Calculations on 3C-SiC (F-43m) with MEAM (force field) yield a mean atomic volume of 10.4 Å³ per atom. Experiment gives it a volume of 10.35 Å³/atom (diffraction).

With PBEsol, we obtain for trigonal GaInScN3 (P3m1) (biaxial ε∥ = +0.75%, (0001) plane) a mean atomic volume of 11.1 Å³ per atom.

Calculations on tetragonal AgTi2 (I4/mmm) (biaxial ε∥ = -1.5%, (001) plane) with EAM (force field) yield a mean atomic volume of 17.7 Å³ per atom.

Calculations on rock-salt ScP (Fm-3m) with SevenNet-l3i5 (machine-learned potential) yield a mean atomic volume of 18.8 Å³ per atom. In experiments on it, the volume is 18.74 Å³/atom (diffraction).

With PBEsol, we obtain for tetragonal RuTaN (P4/nmm) a mean atomic volume of 11.8 Å³ per atom.

With PET-OMat-S (machine-learned potential), we obtain for fcc Ca (Fm-3m) (biaxial ε∥ = +2%, (111) plane) a mean atomic volume of 43.4 Å³ per atom. Experiment gives unstrained Ca (Fm-3m) a volume of 43.34 Å³/atom (diffraction).

With PBEsol, we obtain for tetragonal CdMgSe2 (P-4m2) a mean atomic volume of 27.0 Å³ per atom.

Calculations on tetragonal CSi3 (P-4m2) with PBEsol yield a mean atomic volume of 14.6 Å³ per atom.

With r2SCAN, we obtain for fcc Li a mean atomic volume of 21.0 Å³ per atom. In experiments on it, the volume is 21.35 Å³/atom (diffraction).

With PBEsol, we obtain for tetragonal NbP (I41md) a mean atomic volume of 15.5 Å³ per atom.

With LAK, we obtain for MgO (Fm-3m) (-0.8% uniaxial strain along [001]) a mean atomic volume of 9.2 Å³ per atom. As measured, unstrained MgO (Fm-3m) has a volume of 9.34 Å³/atom (296 K, diffraction).

Calculations on Ge with LDA yield a mean atomic volume of 22.2 Å³ per atom. As measured, it has a volume of 22.63 Å³/atom (diffraction).

Calculations on cubic ReO3 (Pm-3m) with AM05 yield a mean atomic volume of 13.1 Å³ per atom. Experiment gives it a volume of 13.02 Å³/atom (diffraction).

Calculations on zinc-blende AlP (F-43m) (at 1.5 GPa) with LDA yield a mean atomic volume of 19.7 Å³ per atom.

With PET-OMAD-S (machine-learned potential), we obtain for rock-salt TiC (Fm-3m) a mean atomic volume of 9.9 Å³ per atom. Measurements on it find a volume of 10.13 Å³/atom (diffraction).

With LDA, we obtain for zinc-blende BAs (ε_[001] = +2.4%, uniaxial) a mean atomic volume of 13.6 Å³ per atom. Experiment gives unstrained BAs (F-43m) a volume of 13.63 Å³/atom (diffraction).

Calculations on tetragonal RuSe2 (P42/mnm) with PBEsol yield a mean atomic volume of 19.8 Å³ per atom. In the lab, RuSe2 (Pa-3) shows a volume of 17.42 Å³/atom (diffraction).

With Stillinger-Weber (force field), we obtain for CdTe (8 GPa) a mean atomic volume of 27.8 Å³ per atom. Measurements on CdTe (F-43m) at ambient pressure find a volume of 34.01 Å³/atom (diffraction).

Calculations on B2 AlRh with PBEsol yield a mean atomic volume of 13.1 Å³ per atom.

With PET-OMat-S (machine-learned potential), we obtain for hexagonal AlAg (P63/mmc) a mean atomic volume of 16.9 Å³ per atom. When AlAg (R-3m) is measured, the volume is 17.18 Å³/atom (diffraction).

Calculations on trigonal Sn2CuAu (P-3m1) with PBE yield a mean atomic volume of 21.5 Å³ per atom.

Calculations on InGaN2 (R3m) (-0.5% uniaxial strain along [0001]) with PET-OMAD-S (machine-learned potential) yield a mean atomic volume of 13.4 Å³ per atom.

Calculations on antifluorite Li2Te (Fm-3m) (4.5 GPa) with WC yield a mean atomic volume of 20.1 Å³ per atom. As measured, Li2Te (Fm-3m) at ambient pressure has a volume of 22.93 Å³/atom (diffraction).

With r2SCAN, we obtain for antifluorite SnMg2 (Fm-3m) (1 GPa) a mean atomic volume of 25.2 Å³ per atom. Measurements on SnMg2 (Fm-3m) at ambient pressure find a volume of 25.73 Å³/atom (diffraction).